hawleyite (cadmium(II) sulfide), (110) biaxial strain, ε∥ = -1.5%, ε⊥ = 0
functional: B3PW91
calculated band gap: 2.39 eV
experiment: unstrained CdS (F-43m): band gap 2.5 eV

Co3CdO4 (Cm)
functional: DFT (PBEsol)
remark: not the ground state
density: 6.094 g/cm³
mean distance to the nearest neighbour: 1.947 Å
lattice constant a: 10.65 Å
lattice constant b: 6.442 Å
lattice constant c: 7.643 Å
β of the conventional cell: 132.8 °

ZrHfGe2O8 (I-4), constrained to the HfZrSi2O8 lattice
functional: DFT (PBE)
calculated band gap: 4.31 eV

AuTlGe (P63mc)
functional: DFT (r2SCAN)
density of states within about 0.2 eV of the Fermi level: 0.413 states/eV per atom